r²SCAN run on Cu4BiP10 (space group R3m) finished: K_0 = 87 GPa
r2SCAN+rVV10 run on RbLuS2 (space group R-3m) finished: EFG V_zz (Rb) = -7.90 ×10²¹ V/m², EFG asymmetry (Rb) = 0.00, Rb quadrupolar coupling constant C_Q (absolute value) = 25.5 MHz, maximum rubidium nuclear quadrupole resonance (NQR) frequency = 12.7 MHz, EFG V_zz (Lu) = 4.15 ×10²¹ V/m², EFG asymmetry (Lu) = 0.00
r2SCAN+rVV10 run on C8F8 (space group I4_1/a) finished: mean atomic volume = 11.8 A^3/atom [expt.: volume 12.62 Å³/atom (125 K, diffraction)]
r²SCAN run on CaLu2S4 (space group Pnma) finished: ΔE_hull = 0.0 meV atom⁻¹, cohesive energy (E_coh) = 5.60 eV per atom, crystal density = 5.45 g/cm3 [expt.: density 5.43 g/cm³ (Yb3S4 type, X-ray density, X-ray diffraction)]
r²SCAN run on Pd2TiAl (space group P4/mmm) finished: magnetic moment per atom = 0.00 μB per atom
r²SCAN run on K2LaIO6 (space group Fm-3m) finished: formation energy from the elements = -1.86 eV per atom
r2SCAN+U run on Ca2ZrMoO6 (space group P-1) finished: largest on-site spin moment (sphere-integrated) = 1.08 μ_B
r²SCAN run on Hf8Bi (space group I4/mmm) finished: N(E_F) with SOC = 0.81 per eV per atom
r2SCAN shifted to the HSE06 gap run on CsCrTeO6 (space group P312) finished: refractive index perpendicular to the c axis at 589 nm = 2.13, refractive index along the c axis at 589 nm = 1.96
r2SCAN + SOC run on rhombohedral trimethylindium (C3H9In) finished: energy separation of the spin-split valence bands = 0.00 meV, spin-splitting parameter α of the valence band = 0.00 eV Å, spin splitting Δ_CB = 0.00 meV, coefficient α of the linear-in-k spin splitting in the conduction band = 0.00 eV Å
r²SCAN run on CrNi5Pt6 (space group Immm) finished: Cr 3d contribution to N(E_F) in states per eV per Cr atom = 1.37, Ni 3d contribution to N(E_F) in states per eV per Ni atom = 1.33, Pt 5d contribution to N(E_F) in states per eV per Pt atom = 0.53
r²SCAN run on ScMnCoSi2 (space group I-4m2) finished: magnetic moment per atom = 0.72 μB per atom